FeIr4Ru (Pmmm)
functional: DFT-PBEsol
mean atomic volume: 13.5 Å³ per atom

NaRuF6 (C2)
functional: DFT-PBEsol
mean atomic volume: 14.7 Å³ per atom

AgAu2In (I-4m2)
functional: PET-OMAD-S (machine-learned potential)
mean atomic volume: 17.8 Å³ per atom

C3Hf2Ta2 (C2/m)
functional: DFT-PBEsol
mean atomic volume: 13.0 Å³ per atom

HfTe6Ti2 (P-31m)
functional: rev-vdW-DF2
mean atomic volume: 27.6 Å³ per atom

As2MgNi6P2 (Amm2)
functional: DFT-PBEsol
mean atomic volume: 12.4 Å³ per atom

AuCuIn2Sn4 (P2/m)
functional: DFT-PBEsol
mean atomic volume: 24.3 Å³ per atom

CaSn2S5 (Pmmn)
functional: rVV10
mean atomic volume: 27.3 Å³ per atom

CoCuPt2 (I4/mmm)
functional: PET-OMat-S (machine-learned potential)
mean atomic volume: 13.7 Å³ per atom

Co3Fe (P-3m1)
functional: SevenNet-l3i5 (machine-learned potential)
mean atomic volume: 10.4 Å³ per atom

Au4HfSc (C2/m)
functional: DFT-r2SCAN
mean atomic volume: 18.3 Å³ per atom

AgO8P2Rh (C2/m)
functional: DFT-r2SCAN
mean atomic volume: 12.0 Å³ per atom

BiSc6Se3 (P2_1/m)
functional: DFT-r2SCAN
mean atomic volume: 22.7 Å³ per atom

AgCu3Hg3Pt (Pmmm)
functional: DFT-r2SCAN
mean atomic volume: 16.3 Å³ per atom

AgCaF4 (I4/mcm)
functional: SevenNet-l3i5 (machine-learned potential)
mean atomic volume: 14.4 Å³ per atom

Ag2PdCoF6 (P-1)
functional: DFT-r2SCAN
mean atomic volume: 13.1 Å³ per atom

GaIn5P4Sb2 (Cm)
functional: MACE-MPA-0 (machine-learned potential)
mean atomic volume: 28.5 Å³ per atom

O6SbSrV (Cm)
functional: DFT-r2SCAN
mean atomic volume: 13.9 Å³ per atom

ordered PdPtNi2Si0.5Ge1.5 (Pm)
functional: DFT-r2SCAN
mean atomic volume: 13.3 Å³ per atom

MnP-type ZrTe (Pnma)
functional: PET-MAD-S 1.6 (machine-learned potential)
mean atomic volume: 24.9 Å³ per atom
lab value: volume = 24.20 Å³/atom (293 K, diffraction)

Ba2Sr2Pd2Au (R3m)
functional: DFT-r2SCAN
mean atomic volume: 32.3 Å³ per atom

RhTi2W (P4/mmm)
functional: PET-OMat-S (machine-learned potential)
mean atomic volume: 15.5 Å³ per atom

PtAu8Ag6 (R-3)
functional: DFT-PBEsol
mean atomic volume: 17.1 Å³ per atom

CuSn4 (Ccce)
functional: DFT-r2SCAN
mean atomic volume: 24.0 Å³ per atom

Mo3NbS4Se4 (Cm)
functional: r2SCAN+D3(BJ)
mean atomic volume: 19.4 Å³ per atom

B4W (Immm)
functional: MACE-MPA-0 (machine-learned potential)
mean atomic volume: 8.6 Å³ per atom
lab value: B4W (P63/mmc): volume = 7.42 Å³/atom (diffraction)

CuSr2 (I4/mcm)
functional: PET-OMat-S (machine-learned potential)
mean atomic volume: 35.3 Å³ per atom

AuBa2Ca (R3m)
functional: DFT-PBEsol
mean atomic volume: 44.5 Å³ per atom

As2MnSc6 (P-62m)
functional: r2SCAN+rVV10
mean atomic volume: 19.6 Å³ per atom

BiO2S4Sb3 (Cm)
functional: DFT-r2SCAN
mean atomic volume: 23.1 Å³ per atom

Au2MgPd3 (Cmmm)
functional: PET-OMat-S (machine-learned potential)
mean atomic volume: 16.4 Å³ per atom

Nb2W (I4/mmm)
functional: SG4
mean atomic volume: 16.8 Å³ per atom